compound	symmetry	system	functional	remark	result	expt.
inverse perovskite PbBa3O	Pm-3m	ε_biax = -2.4% in the (001) plane	GGA-PBEsol	-	volume 31.1 Å³/atom	unstrained PbBa3O (Pm-3m): volume = 32.54 Å³/atom (diffraction)
SnO	Cmc21	-	HSE	-	theoretical VBM–CBM gap 2.08 eV	SnO (P4/nmm): band gap = 0.7 eV (indirect, approximate)
ordered Hf0.25Ti0.75N	P4/mmm	-	GGA-PBE	-	length of lattice vector a 3.075 Å; unit-cell edge length c 8.657 Å; volumetric mass density 7.669 g/cm³; average nearest-neighbour interatomic distance 2.106 Å; shortest bond length from Hf to its first coordination sphere 2.174 Å; longest center-to-vertex distance in the Hf coordination polyhedron 2.208 Å	-
YCoGa5	P4/mmm	at 3 GPa	BLYP	-	average DOS within approximately ±0.2 eV of the Fermi level 0.294 states/eV per atom	-
ordered SnS1.8Se0.2	-	two-dimensional structure, under an in-plane biaxial strain of +2%	GGA-PBE	-	hole effective mass m_h* harmonically averaged over directions 0.472 m0	-
wurtzite aluminium arsenide	P63mc	-	HSE06@PBE	-	theoretical direct band gap 2.406 eV	AlAs (zincblende, F-43m): smallest direct gap = 2.95 eV (300 K)
Ni5PdPt3Fe3	Pm	-	PET-OMat-S (machine-learned potential)	without LO-TO splitting	highest-frequency Γ mode without LO–TO splitting 243 cm^-1	-
zinc-blende ZnS	-	uniaxial strain ε = +0.8% along [001]	GGA-PBE	-	CBM effective mass 0.17 m0	unstrained ZnS (cubic, F-43m): electron mass = 0.34 m_e
Sn2Ba3	P43212	-	r²SCAN	-	length of lattice vector a 6.666 Å; unit-cell edge length c 18.07 Å; volumetric mass density 5.373 g/cm³; average nearest-neighbour interatomic distance 3.336 Å; shortest bond length from Ba to its first coordination sphere 3.535 Å; longest center-to-vertex distance in the Ba coordination polyhedron 4.656 Å	-
GeSn2N4	P21/m	-	GGA-PBE	-	theoretical direct band gap 0.891 eV	-
orthorhombic TiLa2O5	-	ε_biax = -2% in the (001) plane	GGA-PBEsol	-	volume 15.0 Å³/atom	unstrained TiLa2O5 (Pnma): volume = 15.46 Å³/atom (293 K, diffraction)
CuNaH2Se2	C2	-	r²SCAN	doubtful: it relaxed to a cell whose proportions differ from the given one's by over 8%	hole effective mass m_h* harmonically averaged over directions 1.742 m0	-
PbSi5Ge4C2	Cm	ε_biax = +0.5% in the (001) plane	GGA-PBEsol	-	volume 18.7 Å³/atom	-
GaIn3As2Sb2	Cm	ε_biax = -1.2% in the (010) plane	r²SCAN	-	longest center-to-vertex distance in the In coordination polyhedron 2.818 Å; strain perpendicular to the (010) plane 0.897 %	-
ordered Sn0.3Ge0.7	R3m	ε_biax = +2.25% in the (0001) plane	PET-OMat-S (machine-learned potential)	-	strain energy per atom 8.341 meV atom⁻¹; average in-plane stress (σ_xx + σ_yy)/2 (tensile > 0) 2.101 GPa	-
Al2InAsSb2	Cm	-	GGA-PBE	-	formation energy per atom -0.21 eV atom⁻¹	-
ordered SnS0.5Te0.5	P4/mmm	-	GGA-PBE	-	volumetric mass density 5.624 g/cm³; average nearest-neighbour interatomic distance 3.083 Å; length of lattice vector a 4.360 Å; unit-cell edge length c 6.169 Å; mean Sn-site bond distance (CN = 6) 3.083 Å	-
PbSiSe2Te	-	sheet	rVV10	-	average DOS within approximately ±0.2 eV of the Fermi level 0.375 states/eV per atom	-
gamma-gallium monoselenide	-	ε_biax = +3% in the (0001) plane	GW (G0W0@PBE)	-	theoretical VBM–CBM gap 0.83 eV	unstrained GaSe (R3m): band gap = 2.01 eV (295 K, photoluminescence peak)
ordered Si0.5Ge0.5	P-6m2	-	GW (G0W0@PBE)	-	theoretical direct band gap 1.303 eV	-
ordered Zr0.5Ti0.5O2	I-4m2	-	GGA-PBE	doubtful	minimum optical phonon frequency ω_min at the Γ point (imaginary modes negative) -168.6 cm^-1	-
SnC3O8	C2/m	-	DFT-LDA	-	volumetric mass density 4.522 g/cm³; average nearest-neighbour interatomic distance 1.568 Å; length of lattice vector a 9.366 Å; unit-cell edge length c 4.484 Å; mean C-site bond distance (CN = 6) 1.772 Å	-
Hf5SiN8	F-43m	-	DFT-LDA	-	formation energy per atom -2.04 eV atom⁻¹	-
AlNbN2	P-3m1	ε_biax = -1.2% in the (0001) plane	MACE-MPA-0 (machine-learned potential)	-	minimum optical phonon frequency ω_min at the Γ point (imaginary modes negative) 151.6 cm^-1	-